Computed values

Q: What does PET-MAD-S 1.6 (machine-learned potential) give for half-Heusler TaIrGe ((110) biaxial strain, ε = -1%)?
A: The mean atomic volume is 17.8 Å³ per atom.

Q: What does vdW-DF-C09 give for hexagonal perovskite BaNiO₃?
A: The mean atomic volume is 12.9 Å³ per atom.
Experimentally, it has a volume of 13.20 Å³/atom (diffraction).

Task: estimate the GFN1-xTB (tight binding) result for cubic TiPd₇ in No. 225 ((001) biaxial strain, ε = +3%).
Answer: mean atomic volume 15.7 Å³ per atom

Task: estimate the PET-OMAD-S (machine-learned potential) result for tetragonal ordered Mg₀.₅Cd₀.₅O in No. 122.
Answer: mean atomic volume 13.9 Å³ per atom

Q: What does PBEsol give for rhombohedral W₂TiSi₂C₅ in No. 160 (uniaxially strained by +1% along [0001])?
A: The mean atomic volume is 11.8 Å³ per atom.

Task: estimate the r²SCAN result for tetragonal CaPbF₄ in No. 123.
Answer: mean atomic volume 15.4 Å³ per atom

Task: estimate the rVV10 result for CdI2-type SnSe₂ (uniaxially strained by +3% along [112̄0]).
Answer: mean atomic volume 27.2 Å³ per atom
In experiments on unstrained SnSe2 (P-3m1), the volume is 25.74 Å³/atom (diffraction).

Q: What does PBEsol give for L12 Pt₃Sn ((001) biaxial strain, ε = -1%)?
A: The mean atomic volume is 16.0 Å³ per atom.
Experiment gives unstrained Pt3Sn (Pm-3m) a volume of 16.00 Å³/atom (diffraction).

Q: What does r2SCAN+rVV10 give for InGa6P7 in R3m (+1% biaxial strain in the (0001) plane)?
A: The mean atomic volume is 21.1 Å³ per atom.

Q: What does PET-OMat-S (machine-learned potential) give for monoclinic WO₃ in No. 14 (remark: doubtful)?
A: The mean atomic volume is 14.3 Å³ per atom.
In the lab, WO3 (P4/nmm) shows a volume of 13.83 Å³/atom (diffraction).

Q: What does GFN1-xTB (tight binding) give for orthorhombic ordered In₀.₂₅Al₀.₇₅P in No. 38 (pressurized to 3 GPa)?
A: The mean atomic volume is 21.8 Å³ per atom.

Task: estimate the HSEsol result for tetragonal WPt in No. 129.
Answer: mean atomic volume 15.1 Å³ per atom